Relaxed structures from a DFT study of interstitial P in BAs (F-43m)

They can include metastable forms, forms that only their symmetry keeps from distorting, and reference structures, such as a clean host or a free molecule. Many lattices were held, and may come from another functional.

A supercell with the defect (32 As, 32 B and 1 P atoms, charge +1), relaxed in r2SCAN:
65
Lattice="0 9.573 0 -9.573 0 0 0 0 9.573" pbc="T T T"
B -2.406 2.411 0.02
B -4.796 4.793 0.009
B -7.167 7.151 0.014
B -2.395 7.157 0.022
B -4.663 9.549 0.084
B -0.113 9.539 0.099
As -8.376 1.175 1.192
As -5.992 3.597 1.207
As -1.192 3.591 1.201
As -8.383 5.965 1.212
As -3.605 5.978 1.206
As -5.982 8.387 1.194
As -3.557 1.205 1.256
As -1.264 8.357 1.271
B -9.568 2.386 2.381
B -4.796 2.399 2.403
B -7.18 4.794 2.404
B -2.399 4.785 2.394
B -4.8 7.181 2.396
B -0.008 7.169 2.405
B -7.183 9.569 2.395
B -2.42 9.572 2.427
As -5.983 1.187 3.587
As -1.234 1.203 3.55
As -8.383 3.602 3.575
As -3.605 3.597 3.588
As -5.996 5.993 3.603
As -1.205 5.981 3.591
As -8.382 8.373 3.583
As -3.595 8.376 3.584
B -0.086 9.537 4.699
B -4.741 0.016 4.758
B -7.167 2.404 4.761
B -2.395 2.412 4.767
B -4.8 4.787 4.791
B -0.008 4.795 4.779
B -7.2 7.199 4.809
B -2.414 7.172 4.781
As -8.643 1.354 5.732
As -5.852 8.325 5.935
As -3.555 1.211 5.966
As -5.982 3.585 5.996
As -1.264 3.662 5.967
As -8.382 5.973 5.982
As -3.595 5.974 5.986
As -1.225 8.363 5.973
B -0.113 2.489 7.149
B -0.086 7.089 7.146
B -6.461 0.057 7.24
B -4.663 2.474 7.158
B -7.183 4.785 7.179
B -2.42 4.818 7.182
B -4.741 7.149 7.198
B -2.398 9.571 7.181
P -8.107 0.527 7.709
As -1.246 1.207 8.39
As -8.376 3.582 8.358
As -3.557 3.646 8.387
As -1.234 5.941 8.385
As -5.983 5.977 8.369
As -3.555 8.356 8.393
As -5.639 1.315 8.498
As -8.643 8.122 8.537
B -7.153 2.364 9.547
B -9.568 4.771 9.569

A supercell with the defect (108 As, 108 B and 1 P atoms, charge +1), relaxed in r2SCAN:
217
Lattice="0 14.3596 0 -14.3596 0 0 0 0 14.3596" pbc="T T T"
B -4.784 -0.001 0.009
B -7.151 2.405 0.015
B -2.419 2.407 0.011
B -9.563 4.794 0.003
B -4.785 4.799 0.006
B -11.964 7.177 0.001
B -7.179 7.182 0.005
B -2.389 7.177 0.002
B -9.566 9.57 0.003
B -4.784 9.558 0.007
B -0.005 9.564 0
B -11.939 11.943 0.012
B -7.144 11.946 0.015
B -2.421 11.952 0.013
B -9.408 14.332 0.105
B -0.117 14.326 0.098
As -13.161 1.173 1.194
As -3.601 1.199 1.212
As -10.76 3.593 1.206
As -5.97 3.602 1.21
As -1.194 3.588 1.194
As -13.16 5.977 1.194
As -8.374 5.988 1.203
As -3.585 5.985 1.201
As -10.768 8.373 1.198
As -5.985 8.372 1.203
As -1.197 8.369 1.202
As -13.167 10.754 1.215
As -8.369 10.765 1.2
As -3.602 10.754 1.209
As -10.748 13.174 1.202
As -5.967 13.157 1.214
As -8.292 1.203 1.272
As -1.278 13.141 1.272
B -2.435 0.003 2.436
B -14.355 2.387 2.387
B -9.559 2.395 2.406
B -4.785 2.4 2.406
B -11.961 4.789 2.396
B -7.179 4.791 2.398
B -2.388 4.787 2.392
B -14.356 7.174 2.392
B -9.571 7.181 2.397
B -4.785 7.179 2.396
B -11.961 9.564 2.402
B -7.179 9.569 2.399
B -2.392 9.567 2.398
B -9.566 11.961 2.396
B -4.784 11.958 2.408
B -0.009 11.96 2.41
B -11.961 14.356 2.398
B -7.133 14.355 2.439
As -10.765 1.197 3.593
As -5.966 1.199 3.615
As -1.198 1.195 3.592
As -13.161 3.587 3.585
As -8.373 3.596 3.598
As -3.585 3.595 3.591
As -10.769 5.986 3.594
As -5.982 5.985 3.593
As -1.195 5.983 3.588
As -13.164 8.37 3.592
As -8.377 8.375 3.595
As -3.591 8.373 3.593
As -10.766 10.767 3.593
As -5.987 10.765 3.597
As -1.199 10.759 3.6
As -13.161 13.159 3.593
As -8.37 13.161 3.598
As -3.608 13.159 3.616
B -9.57 0 4.788
B -4.792 0 4.798
B 0 -0.001 4.785
B -11.964 2.394 4.784
B -7.178 2.398 4.79
B -2.392 2.397 4.782
B -14.357 4.788 4.779
B -9.571 4.791 4.789
B -4.786 4.789 4.785
B -11.963 7.184 4.788
B -7.179 7.181 4.788
B -2.393 7.179 4.785
B -9.572 9.571 4.79
B -4.787 9.57 4.788
B 0.001 9.566 4.789
B -11.965 11.962 4.787
B -7.182 11.962 4.792
B -2.394 11.961 4.79
As -13.164 1.198 5.979
As -8.373 1.197 5.981
As -3.603 1.2 5.965
As -10.769 3.591 5.981
As -5.986 3.596 5.981
As -1.199 3.597 5.974
As -13.165 5.988 5.975
As -8.378 5.986 5.984
As -3.592 5.986 5.98
As -10.77 8.379 5.988
As -5.985 8.376 5.984
As -1.198 8.375 5.981
As -13.163 10.764 5.981
As -8.378 10.766 5.987
As -3.591 10.765 5.984
As -10.768 13.16 5.982
As -5.982 13.16 5.98
As -1.2 13.16 5.978
B -2.433 14.354 7.14
B -11.966 -0.001 7.174
B -7.162 0.005 7.164
B -9.568 2.396 7.177
B -4.788 2.4 7.165
B -0.01 2.395 7.165
B -11.963 4.799 7.166
B -7.181 4.792 7.177
B -2.394 4.792 7.173
B -9.573 7.181 7.181
B -4.788 7.181 7.178
B 0 7.184 7.172
B -11.967 9.577 7.184
B -7.182 9.571 7.18
B -2.395 9.571 7.177
B -9.571 11.97 7.181
B -4.792 11.961 7.174
B -0.002 11.958 7.173
As -1.271 1.203 8.309
As -8.339 13.162 8.348
As -10.759 1.186 8.368
As -5.971 1.201 8.362
As -13.172 3.614 8.352
As -8.371 3.59 8.374
As -3.606 3.603 8.361
As -10.769 5.982 8.377
As -5.989 5.989 8.373
As -1.201 5.995 8.365
As -13.163 8.374 8.373
As -8.38 8.378 8.375
As -3.592 8.377 8.373
As -10.771 10.778 8.385
As -5.981 10.763 8.371
As -1.2 10.766 8.373
As -13.17 13.163 8.363
As -3.602 13.158 8.364
B -9.495 0.017 9.53
B -11.954 2.407 9.538
B -0.114 14.325 9.459
B -4.786 0 9.564
B -7.15 2.406 9.557
B -2.425 2.408 9.555
B -9.572 4.78 9.573
B -4.788 4.801 9.566
B -0.012 4.806 9.565
B -11.966 7.18 9.57
B -7.184 7.182 9.571
B -2.396 7.186 9.568
B -9.571 9.574 9.578
B -4.792 9.567 9.568
B -0.001 9.569 9.566
B -11.978 11.988 9.593
B -7.166 11.962 9.569
B -2.415 11.954 9.56
As -13.458 1.363 10.487
As -1.287 3.671 10.746
As -10.603 13.098 10.713
As -8.317 1.208 10.754
As -3.602 1.202 10.762
As -10.762 3.581 10.784
As -5.97 3.604 10.766
As -13.163 5.985 10.766
As -8.375 5.985 10.77
As -3.612 6.011 10.766
As -10.769 8.373 10.769
As -5.983 8.371 10.769
As -1.199 8.373 10.768
As -8.336 10.738 10.77
As -13.167 10.759 10.771
As -3.601 10.758 10.766
As -5.971 13.158 10.766
As -1.238 13.152 10.755
B -9.437 2.467 11.947
B -0.125 2.497 11.925
B -0.092 11.878 11.933
B -11.218 0.033 12.034
B -7.15 0 11.968
B -2.419 -0.001 11.963
B -4.785 2.402 11.966
B -11.965 4.788 11.963
B -7.143 4.822 11.963
B -2.44 4.835 11.967
B -9.572 7.179 11.967
B -4.794 7.192 11.965
B 0.001 7.179 11.965
B -2.424 9.543 11.961
B -11.964 9.569 11.966
B -7.161 9.555 11.971
B -9.489 11.92 11.982
B -4.786 11.957 11.967
P -12.872 0.541 12.443
As -13.162 3.582 13.139
As -5.969 1.202 13.17
As -1.252 1.205 13.169
As -8.308 3.648 13.172
As -3.602 3.606 13.165
As -10.767 5.982 13.164
As -5.971 6.003 13.167
As -1.198 5.985 13.161
As -13.162 8.373 13.164
As -8.373 8.372 13.165
As -3.599 8.361 13.167
As -1.257 10.718 13.17
As -10.753 10.761 13.153
As -5.968 10.752 13.169
As -8.312 13.143 13.181
As -3.601 13.156 13.168
As -10.405 1.294 13.306
As -13.418 12.926 13.319
B -11.931 2.36 14.333
B -14.354 4.78 14.352

A supercell with the defect (32 As, 32 B and 1 P atoms, charge +1), relaxed in HSE06 with r2SCAN's correction to the forces for the k-mesh:
65
Lattice="0 9.5368 0 -9.5368 0 0 0 0 9.5368" pbc="T T T"
B -2.386 2.402 0.016
B -4.768 4.775 0.004
B -7.129 7.127 0.009
B -2.375 7.131 0.016
B -4.636 9.512 0.081
B -0.103 9.503 0.094
As -8.336 1.169 1.184
As -3.534 1.199 1.249
As -5.961 3.583 1.201
As -1.178 3.576 1.194
As -8.342 5.942 1.204
As -3.583 5.954 1.199
As -5.951 8.354 1.188
As -1.252 8.324 1.265
B -2.401 -0.001 2.415
B -9.52 2.377 2.368
B -4.768 2.39 2.389
B -7.143 4.777 2.39
B -2.379 4.767 2.381
B -9.535 7.143 2.39
B -4.772 7.154 2.383
B -7.146 9.533 2.381
As -1.219 1.196 3.536
As -5.952 1.181 3.571
As -8.342 3.586 3.56
As -3.583 3.581 3.572
As -5.965 5.969 3.586
As -1.192 5.957 3.575
As -8.342 8.339 3.566
As -3.574 8.343 3.569
B -4.715 0.016 4.737
B -7.129 2.395 4.74
B -2.375 2.403 4.745
B -0.075 9.499 4.678
B -9.535 4.776 4.756
B -4.772 4.769 4.768
B -2.394 7.145 4.759
B -7.163 7.171 4.785
As -8.602 1.347 5.709
As -3.535 1.204 5.942
As -1.252 3.647 5.942
As -5.825 8.289 5.907
As -1.212 8.331 5.949
As -5.951 3.57 5.971
As -8.342 5.948 5.956
As -3.574 5.951 5.961
B -4.636 2.467 7.126
B -0.103 2.48 7.116
B -7.146 4.768 7.147
B -0.075 7.064 7.113
B -2.379 9.535 7.149
B -6.431 0.059 7.209
B -2.401 4.801 7.15
B -4.715 7.124 7.167
P -8.073 0.54 7.693
As -8.336 3.566 8.324
As -5.952 5.953 8.335
As -1.232 1.2 8.355
As -3.534 3.631 8.354
As -1.219 5.918 8.351
As -3.535 8.324 8.358
As -5.607 1.312 8.467
As -8.602 8.091 8.502
B -7.115 2.356 9.507
B -9.52 4.754 9.528

A supercell with the defect (32 As, 32 B and 1 P atoms, charge +1), relaxed in PBEsol with r2SCAN's correction to the forces for the k-mesh:
65
Lattice="0 9.5552 0 -9.5552 0 0 0 0 9.5552" pbc="T T T"
B -2.393 2.407 0.017
B -4.776 4.783 0.004
B -7.136 7.134 0.013
B -2.38 7.146 0.016
B -4.645 9.529 0.08
B -0.095 9.525 0.088
As -8.351 1.173 1.189
As -5.973 3.588 1.201
As -1.181 3.584 1.197
As -8.358 5.951 1.207
As -3.589 5.965 1.201
As -5.96 8.369 1.19
As -3.541 1.202 1.252
As -1.253 8.34 1.265
B -2.405 -0.001 2.421
B -9.538 2.382 2.373
B -4.776 2.395 2.392
B -7.154 4.785 2.395
B -2.384 4.776 2.386
B -9.552 7.155 2.393
B -4.779 7.168 2.388
B -7.158 9.551 2.386
As -1.221 1.2 3.543
As -5.96 1.182 3.576
As -8.358 3.594 3.564
As -3.589 3.588 3.578
As -5.975 5.98 3.593
As -1.193 5.968 3.582
As -8.356 8.352 3.57
As -3.581 8.358 3.578
B -7.136 2.403 4.744
B -0.072 9.514 4.686
B -4.728 0.015 4.75
B -2.38 2.406 4.755
B -9.552 4.783 4.765
B -4.779 4.779 4.777
B -7.177 7.183 4.792
B -2.397 7.16 4.769
As -8.61 1.355 5.705
As -5.85 8.31 5.923
As -3.543 1.204 5.953
As -5.96 3.577 5.982
As -1.253 3.652 5.953
As -8.356 5.957 5.965
As -3.581 5.965 5.971
As -1.211 8.348 5.961
B -4.645 2.471 7.138
B -0.095 2.479 7.134
B -0.072 7.077 7.123
B -6.476 0.063 7.228
B -7.158 4.776 7.16
B -2.405 4.812 7.164
B -4.728 7.141 7.179
B -2.384 9.553 7.163
P -8.116 0.564 7.731
As -8.351 3.576 8.341
As -1.237 1.204 8.372
As -3.541 3.638 8.37
As -1.221 5.93 8.369
As -5.96 5.963 8.351
As -3.543 8.34 8.372
As -5.621 1.314 8.482
As -8.61 8.092 8.523
B -7.133 2.357 9.522
B -9.538 4.764 9.547
